Calculated properties

triclinic copper manganese oxide (CuMnO2) (No. 2) / SCAN / largest on-site spin moment 3.663 Bohr magnetons [experiment: ordered moment 3.05 μB (triclinic, magnetically ordered, powder, for Mn, earlier neutron diffraction)]
VF3, sheet / HSE06 (remark: doubtful: the cells may be in different spin or electronic states, so their differences needn't come from the stated change) / largest on-site spin moment 1.952 Bohr magnetons
monoclinic tin chromium telluride (Sn2Cr3Te8) (No. 12) / HSE06 / largest on-site spin moment 3.370 Bohr magnetons
trigonal Mn-Ir-Al compound MnIr3Al2 (No. 164), ↑↓↑↓ spin order / LDA / largest on-site spin moment 3.370 Bohr magnetons / energy relative to the ferromagnetically initialized state 50.81 meV per Mn atom